{"compound": "MgSr2TeO6", "space_group": "Fm-3m", "system": "with the lattice vectors of MgBa2TeO6", "method": "r²SCAN", "effective mass of electrons [m₀]": 0.36}
{"compound": "AlIn", "space_group": "P-6m2", "method": "r²SCAN", "remark": "doubtful", "average electron speed at the Fermi level [10⁵ m/s]": 16.85}
{"compound": "ZrTaTi2Si4", "space_group": "Fmmm", "method": "GGA-PBEsol", "density of electronic states g(E) within roughly 0.4 eV on either side of the Fermi level [states/eV per atom]": 0.561, "ΔE vs. Pmmm order [meV per atom]": 8.422}
{"compound": "Ruddlesden-Popper distrontium titanate", "system": "ε_[100] = +2%, uniaxial", "method": "r²SCAN", "cell volume per atom [Å^3/atom]": 13.8, "lab value": "unstrained Sr2TiO4 (I4/mmm): volume 13.58 Å³/atom (diffraction)"}
{"compound": "Ta3WC4", "space_group": "P-1", "system": "C2/m order with 42% unlike pairs", "method": "RPBE", "remark": "doubtful: it includes the strain energy of another functional's geometry", "energy relative to the C2/m ordering with 46% unlike pairs [meV per atom]": 2.517}
{"compound": "TaVN2", "space_group": "P4/mmm", "method": "GGA-PBEsol", "density ρ [g/cc]": 11.24, "average nearest-neighbor distance [angstrom]": 2.121, "a [angstrom]": 3.009, "c lattice constant [angstrom]": 4.242, "mean distance d_avg of the 6 nearest atoms from the Ta site [angstrom]": 2.125}
{"compound": "Cu2NiSn", "space_group": "Pmmn", "system": "under biaxial strain of +4.5% in the (001) plane", "method": "GGA-PBEsol", "a [angstrom]": 4.465, "b lattice parameter [angstrom]": 5.468, "c lattice constant [angstrom]": 4.514, "density ρ [g/cc]": 9.178, "average nearest-neighbor distance [angstrom]": 2.588, "shortest Ni nearest-neighbour distance [angstrom]": 2.568}
{"compound": "fluorite-type CoSi2", "space_group": "Fm-3m", "system": "-1% uniaxial strain along [111]", "method": "SevenNet-0 (machine-learned potential)", "lowest optical-branch frequency at the BZ center (negative for an imaginary mode) [cm⁻¹]": 215.8}
{"compound": "Mg4CGe", "space_group": "P4/mmm", "method": "SevenNet-l3i5 (machine-learned potential)", "remark": "without LO-TO splitting", "ω_max(Γ) [cm⁻¹]": 341}
{"compound": "NaBiTe2", "space_group": "P4/mmm", "method": "r²SCAN", "heat of formation [eV/atom]": -0.52}
{"compound": "CeNO4", "space_group": "I41/amd", "method": "GGA-PBE", "net magnetic moment μ [Bohr magnetons per atom]": 0.17}
{"compound": "calcite-type aluminium orthoborate", "system": "under biaxial strain of -3% in the (0001) plane", "method": "GGA-PBEsol", "remark": "without LO-TO splitting", "ω_max(Γ) [cm⁻¹]": 1316}